First-principles data

DFT-HSE06 predicts that palladium ditelluride [P-3m1, trigonal] (+2% uniaxial strain along [11-20]) has a calculated electronic band gap of 0.00 eV. As measured, unstrained PdTe2 (P-3m1) has a band gap of 0 eV (a metal, no gap).
AM05 predicts that BaSr2In4O9 [R32, rhombohedral] (remark: doubtful: it includes the strain energy of another functional's geometry) has a mixing enthalpy with respect to R32 Ba3In4O9 and R32 Sr3In4O9 of -4.412 meV per atom.
TPSS predicts that ordered Al0.5Ga0.5 [P-6m2, hexagonal] (remark: doubtful) has an average band velocity magnitude at EF of 14.97 10⁵ m/s.
DFT-HSE06 gives CaLaCeZn [I4/mmm] (remark: doubtful: it relaxed to a cell whose proportions differ from the given one's by over 8%) a ΔHf of -0.32 eV per atom.